Q: What does HSE06@PBE give for Cd4HfSnO8 [P2/m, #10]?
A: The computed minimum direct band gap is 2.209 eV.

Q: What does DFT-PBEsol give for InGaAl2O6 [Cm, #8] (+4.5% biaxial strain in the (100) plane)?
A: The computed minimum direct band gap is 2.558 eV.

Task: estimate the optB88-vdW result for HgZn3S3Se [P3m1, #156].
Answer: computed minimum direct band gap 0.564 eV

Task: estimate the HSE06@PBE result for Ca2NF [P-3m1, #164].
Answer: computed minimum direct band gap 2.579 eV

Task: estimate the PBE0 result for cuprite Cu2O (+1% biaxial strain in the (111) plane).
Answer: computed minimum direct band gap 2.712 eV
When unstrained Cu2O (cuprite, Pn-3m) is measured, the band gap is 2.17 eV (single crystal, 1.2 K, optical absorption).

Task: estimate the hybrid DFT (HSE06) result for PbZrO3 [I4/mcm, #140].
Answer: computed minimum direct band gap 3.347 eV

Q: What does HSE06@PBE give for NaO4I [I41/a, #88] (-1.2% uniaxial strain along [110])?
A: The computed minimum direct band gap is 4.009 eV.

Q: What does PBE0@PBE give for GaAs (-1% biaxial strain in the (001) plane)?
A: The computed minimum direct band gap is 1.491 eV.
Measurements on unstrained GaAs (zincblende, F-43m) find a band gap of 1.43 eV.

Q: What does DFT (LDA) give for AlTaCl8 [P2, #3]?
A: The computed minimum direct band gap is 2.700 eV.

Q: What does HSE06@PBE give for Al3Ga5N8 [Pmm2]?
A: The computed minimum direct band gap is 2.691 eV.

Q: What does WC give for KLaTi2O6 [P4/mmm, #123] (-2.4% biaxial strain in the (001) plane)?
A: The computed minimum direct band gap is 2.114 eV.

Q: What does DFT (r2SCAN) give for CsPbBrCl2 perovskite [P4/mmm, #123]?
A: The computed minimum direct band gap is 2.128 eV.
In the lab, CsPbBrCl2 (alloy, Pnma) shows a band gap of 2.88 eV.

Q: What does hybrid DFT (HSE06) give for tetragonal BaO2 [I4/mmm]?
A: The computed minimum direct band gap is 3.764 eV.

Task: estimate the hybrid DFT (HSE06) result for Li2VNbO6 [Amm2] (on the lattice of Li2TaNbO6).
Answer: computed minimum direct band gap 3.755 eV

Task: estimate the DFT (LDA) result for CsGaS2-mC16 [C2/c, #15] (+1.2% biaxial strain in the (001) plane).
Answer: computed minimum direct band gap 2.657 eV

Task: estimate the DFT-PBE result for TaNbS5 [P1, #1].
Answer: computed minimum direct band gap 0.525 eV